RhSn2 in I4/mcm, Ir substituting for Rh, 1 in 8 by rev-vdW-DF2 (remark: doubtful: it includes the strain energy of another functional's geometry) → substitution energy 0.50 eV
hexagonal Y2Ir3Ga in P63/mmc, No. 194, Si-on-Ga substitution, 1 in 6 by HSE06 hybrid DFT → substitution energy -0.83 eV
YScTa2Ir4Sb2P2 in Pm by TPSS (remark: doubtful: it includes the strain energy of another functional's geometry) → enthalpy of mixing ΔH_mix from the Pm end members YScTa2Ir4Sb4 and YScTa2Ir4P4 35.10 meV per atom
SrMg5In6 in Cmmm by PET-OMat-S (machine-learned potential) (remark: doubtful: it relaxed to a cell whose proportions differ from the given one's by over 8%) → formation energy -0.16 eV atom⁻¹
orthorhombic ZrSnS2Se2 in Pmn21, No. 31, 2D slab, 1 layer by rVV10 → calculated minimum direct energy gap 0.862 eV
monoclinic NaCu2H2Se2O10 in C2/m, No. 12, neutral Cu vacancy defect, 34-atom cell by PBEsol+U → net spin magnetization integrated over the cell 1 Bohr magnetons, maximum spin magnetic moment on a single atom 0.392 Bohr magnetons
Ca2Mg4Zn, film with its surfaces parallel to the (0001) planes, about 15 Å thick (on the ordered crystal's own axes), with Ag for the outermost Mg by MS0 → WF 3.93 eV
Pt3Pd7 in C2/m by PET-OMat-S (machine-learned potential) → volume 15.3 Å3/atom
tetragonal MgLa9Sn2 in P4/mmm, No. 123, neutral La self-interstitial, 24-atom cell, from the pure elements by vdW-DF-C09 (remark: doubtful: it includes the strain energy of another functional's geometry) → E_form 1.74 eV
monoclinic CaIn2SnTe4 in P2/m, No. 10, neutral Sn self-interstitial, 32-atom cell by r2SCAN meta-GGA → maximum change in position of a host atom 0.574 angstrom
Li3CuCl4 in R3m, (11-20) surface, 7.6 Å film by MACE-MPA-0 (machine-learned potential) → surface formation energy 0.17 J/m^2
monoclinic NbW3S3Se5 in Pm, No. 6, P-on-S substitution (site 2 of 3), 1 in 6 by GFN1-xTB (tight binding) → DOS within ~0.4 eV of EF 0.565 states/eV per atom
orthorhombic Ca2MgWN4 in Pmn21, No. 31 by DFT (PBEsol) (remark: without LO-TO splitting) → top zone-centre optical mode 898 cm^-1
VIr2Al8 in Immm, (001) surface, 11.1 Å film by r²SCAN+SOC → WF 4.65 eV
KYTe2 in R-3m, (10-10) surface, 7.7 Å film by sX-LDA → VBM depth below vacuum 4.86 eV
tetragonal InGa5P6 in P-4m2, No. 115, neutral Cu interstitial defect, 24-atom cell by HSE06 hybrid DFT → calculated max. energy gap near EF 1.124 eV, calculated energy separation between the highest filled and lowest empty states 0.000 eV
rhombohedral HfTiN2 in R-3m, No. 166 by MGGAC → DOS within ~0.4 eV of EF 0.396 states/eV per atom
tetragonal Ca2PdPtIn12 in I4/mmm, No. 139 by optPBE-vdW → volume 26.8 Å3/atom
cubic HfNbMnCo in F-43m, No. 216, (110) surface, 8.7 Å film by DFT (PBEsol) → surface formation energy 2.35 J/m^2
Sn3Ge2 in Imma by r2SCAN meta-GGA → DOS within ~0.4 eV of EF 0.102 states/eV per atom, modulus of rigidity (Hill average) 30.02 GPa, modulus of elasticity (Hill average) 75.16 GPa, Poisson's ratio νH in the Hill approximation 0.252, Vickers hardness (empirical model) 4.532 GPa, polycrystalline P-wave velocity 4.049 km/s
tetragonal Ca4Fe4P4C3N in I4mm, No. 107 by r²SCAN+rVV10 → net spin moment 0.34 μB/atom
2H-niobium disulphide, W-on-Nb substitution, 1 in 8 by rev-vdW-DF2 → DOS within ~0.4 eV of EF 0.653 states/eV per atom
orthorhombic Y2Au4Zn5 in Fmmm, No. 69, neutral Au-on-Zn antisite (site 3 of 3), 33-atom cell by DFT (PBEsol) → DOS within ~0.4 eV of EF 0.362 states/eV per atom
orthorhombic Mn4Co6SiGe in Amm2, No. 38 by PBEsol+DMFT → largest persistent d-electron local moment in the paramagnet 3.509 Bohr magnetons, max. instantaneous d moment 3.676 Bohr magnetons
orthorhombic ruthenium diboride, Sb-on-Ru substitution, 1 in 8 by DFT (PBEsol) → substitution energy 6.39 eV
tetragonal MgZnS2 in P-4m2, No. 115, Ga-on-Zn substitution, 1 in 8 by r2SCAN meta-GGA → a-axis lattice constant 3.925 angstrom, c-axis length 5.556 angstrom, average distance from the dopant site to its 4 nearest neighbors 2.496 angstrom, volumetric strain based on volume per atom 1.465 %
tetragonal AgCu4 in P4/nmm, No. 129, (110) surface, 7.6 Å film by HSE12s → DOS within ~0.2 eV of EF 0.226 states/eV per atom
tetragonal Hf2ZrNi in P4/mmm, No. 123, (110) surface, 8.9 Å film by r²SCAN+rVV10 → DOS within ~0.2 eV of EF 0.921 states/eV per atom
Sc4Tl3InSe8 in R-3m by r²SCANh+SOC → volume 25.9 Å3/atom
trirutile-type magnesium ditantalate, C-on-O substitution (site 1 of 2), 1 in 24 by r²SCAN+D3(BJ)-ATM → calculated max. energy gap near EF 0.878 eV, calculated energy separation between the highest filled and lowest empty states 0.878 eV [measured: MgTa2O6 (P42/mnm): optical gap = 4.28 eV (at an unstated temperature, from the absorption edge in transmission, on a single crystal)]
CoPt3Ni2Al6 in C2/m, Ga substituting for Al (next to 2 Co, 2 Ni and 4 Pt), 1 in 12 by BEEF-vdW (remark: not the ground state) → DOS within ~0.4 eV of EF 0.412 states/eV per atom, electron spin polarization in an energy window around EF -13.33 %, net spin magnetization integrated over the cell 2.333 Bohr magnetons, maximum spin magnetic moment on a single atom 1.001 Bohr magnetons
α-cristobalite-type beryllium difluoride, O-on-F substitution, 1 in 16 by DFT (PBEsol) → net spin magnetization integrated over the cell 1 Bohr magnetons, maximum spin magnetic moment on a single atom 0.709 Bohr magnetons